Simulation summary

tetragonal CTiV (space group I-42d)
functional: HSE12s
calculated band gap: 0.00 eV

orthorhombic Al3Cu6MoTa2 (space group Cmmm)
functional: HSEsol+SOC
calculated band gap: 0.00 eV

LiFeCl4 (space group I-4)
functional: LAK
calculated band gap: 2.38 eV

trigonal As3B2Ga4Sb3 (space group P3m1), +0.5% biaxial strain in the (0001) plane
functional: HSE06
calculated band gap: 0.00 eV

orthorhombic HfNa2Rb2Te4 (space group C222), on the lattice of Cs2Na2HfTe4
functional: evGW0@r2SCAN
calculated band gap: 3.92 eV

trigonal GaGeSb (space group P-3m1)
functional: MS1
calculated band gap: 0.00 eV

zincblende MgTe, -1% uniaxial strain along [001]
functional: PBEsol+D3(BJ)-ATM
calculated band gap: 2.48 eV
expt.: unstrained MgTe (F-43m): band gap 3.6 eV

tetragonal AlGa2Sb3 (space group I-4m2), +3.6% uniaxial strain along [100], other dimensions held
functional: GLLB-SC
calculated band gap: 0.40 eV

Be2Br3I (space group P1)
functional: RS-DDH
calculated band gap: 7.47 eV

rhombohedral AlCoIrTa (space group R3m)
functional: r²SCAN
calculated band gap: 0.49 eV

monoclinic Ag3F7Ti (space group Cm)
functional: LC-ωPBE
calculated band gap: 9.73 eV

NbV2Si6 (space group C222)
functional: LDA
calculated band gap: 0.00 eV

Ba3LaN4 (space group I4/mmm)
functional: HSE12s+SOC
calculated band gap: 0.00 eV

orthorhombic Pb3Se4Zn (space group Amm2)
functional: WC
calculated band gap: 0.31 eV

rhombohedral Al4InP4Sb (space group R3m), -3% uniaxial strain along [11-20]
functional: M08-HX
calculated band gap: 2.45 eV

Ca2YAuO6 (space group Fm-3m)
functional: r²SCAN
calculated band gap: 2.54 eV